Calculations on Nb₃Au₂ in I4/mmm, no. 139 (uniaxial [100] strain of +1.5%) with BLYP yield a density of states within about 0.2 eV of the Fermi energy of 0.749 states/eV per atom, a ΔE vs. the undeformed cell of 1.559 meV atom⁻¹ and a uniaxial stress σ (positive in tension) of 1.776 GPa.
Calculations on Cs₅CuSb₂ in R3̄m, no. 166 with PBEsol (remark: doubtful) yield a mean clamped-ion dielectric constant of 7.523 and a static refractive index n(0) averaged over directions of 2.743.
Calculations on CaPbHf₂O₆ in Imm2, no. 44 with HSE06 yield a calculated minimum direct energy gap of 4.662 eV.
Calculations on CaGeSeO₆ in P312, no. 149 with PBEsol yield a volume per atom of 12 Å3/atom.
Calculations on SnGeO₄ in Cmmm, no. 65 with PET-OMAD-S (machine-learned potential) yield a bulk modulus K of 206 GPa.
Calculations on InSbS₄ in P2/m, no. 10 (-1.5% strain along [010], no Poisson relaxation) with HSE06+D3 yield a lowest ω_opt(Γ) (< 0 if imaginary) of 72.69 cm⁻¹.
Calculations on Ge₅SSeTe₃ in Cm, no. 8 (biaxially strained by +2% in the (001) plane) with LDA yield a ΔE vs. the undeformed cell of 4.548 meV atom⁻¹ and a mean in-plane stress σ∥ (positive = tensile) of 1.487 GPa.
Calculations on Pb₃SnTe₄ in R3̄m, no. 166 with MACE-MPA-0 (machine-learned potential) yield a bulk modulus K of 38 GPa.
With mBEEF, we obtain for Cs4AuIBrCl in P2/m an enthalpy of formation of -1.7 eV/atom.
With PBEsol, we obtain for HgZn₃Se₂Te₂ in P3m1, no. 156 (uniaxial [112̄0] strain of -1.5%) a ΔE vs. the undeformed cell of 0.941 meV atom⁻¹ and a uniaxial stress σ (positive in tension) of -0.804 GPa.
Calculations on CrSn₂ in P6₂22, no. 180 with PBEsol (remark: not the ground state) yield an enthalpy of formation of 0.3 eV/atom.
Measurements on Ni2Si (P63/mmc) find a volume of 10.22 Å³/atom (diffraction). Calculations on Ni₂Si in P6̄2m, no. 189 with PBEsol yield a volume per atom of 11 Å3/atom.
With r2SCAN, we obtain for Ta3C2Si in P63/mmc an enthalpy of formation of -0.6 eV/atom.
With r2SCAN, we obtain for SnSi₂Ge₃ in Cm, no. 8 (biaxially strained by +1% in the (001) plane) a longest center-to-vertex distance in the Sn coordination polyhedron of 2.661 Å and a strain along the (001) plane normal of -0.579 %.
With PBEsol, we obtain for Ag₃Sb in Pmmn, no. 59 (biaxially strained by +2.25% in the (010) plane) a lowest ω_opt(Γ) (< 0 if imaginary) of 47.47 cm⁻¹.
Calculations on CsKNa₂Te₂ in P3̄m1, no. 164 with DD-RSH-CAM yield a calculated minimum direct energy gap of 3.406 eV.